1. Ta2MoC2 (R3m): r²SCAN atomic volume 12 A^3/atom
2. vanadium (P4132), NSP calculation: r²SCAN atomic volume 14 A^3/atom [lab value: V (Im-3m): volume 13.72 Å³/atom (diffraction)]
3. Co6PtAl (R-3m): r²SCAN atomic volume 12 A^3/atom
4. Mo3Ni3P2S (P-62m): r²SCAN atomic volume 12 A^3/atom